Compound, Symmetry, Case, experiment, Functional, Remark, Result
tetragonal ordered BaHf₀.₅Zr₀.₅O₃, P4/mmm, "N-for-O substitution (next to 2 Hf), 1/18 substitution", -, PBEsol, doubtful, maximum atom-resolved spin moment 0.480 Bohr magnetons
orthorhombic ordered Ta₀.₅Nb₀.₅N(100) slab, Imm2, 8.7 Å thick film, -, SevenNet-0 (machine-learned potential), -, specific surface energy 2.38 J m-2
tetragonal Sr₂TiMoO₆, I4/m, -, -, PBEsol, -, unit cell dimension a 5.546 Å; lattice parameter c 7.838 Å
CuAl2-type Zr₂Fe(101) slab, -, 10.4 Å thick film, -, LDA, doubtful: it includes the strain energy of another functional's geometry, specific surface energy 2.13 J m-2
L12 Fe₃Ni(111) slab, -, 6.2 Å thick film, -, PBE, -, average distance from each atom to its closest neighbor 2.524 Å; slab thickness between the outermost nuclei 4.170 Å; minimum atomic pair distance r_min 2.522 Å
monoclinic zinc germanium nitride(010) slab, P2₁/c, 9.6 Å thick film, -, PET-OMAD-S+D3(BJ) (machine-learned potential), -, specific surface energy 1.73 J m-2
rhombohedral ordered WS₁.₅Se₀.₅, R3m, "neutral missing W atom (next to 6 S), 24-atom host supercell", -, GFN1-xTB (tight binding), doubtful: it relaxed to a cell whose proportions differ from the given one's by over 8%, calculated energy gap between occupied and unoccupied states 0.000 eV
monoclinic ordered InSe₀.₅S₀.₅, Pm, "nanosheet, 1L", -, PBE+D3, doubtful, mh* (harmonic average over directions) 4.159 m₀
Mg2FeNiF8, Immm, -, -, PBEsol, -, avg. distance from Fe to its 6 NNs 2.040 Å
white tin (tin), -, -, "volume = 27.06 Å³/atom (298 K, diffraction)", PET-MAD-S 1.6 (machine-learned potential), -, cell volume per atom 27.6 Å³ per atom
trigonal Ta₄CN, P3̄m1, "neutral C antisite on the N site, 24-atom cell, μi = μi(pure element)", -, SCAN, doubtful: it includes the strain energy of another functional's geometry, E_form 0.54 eV
cubic ordered Zn₀.₂₅Cd₀.₇₅Te, P4̄3m, -, -, PBE, -, "E_mix (ref. ZnTe and CdTe, both F4̄3m) 7.011 meV per atom"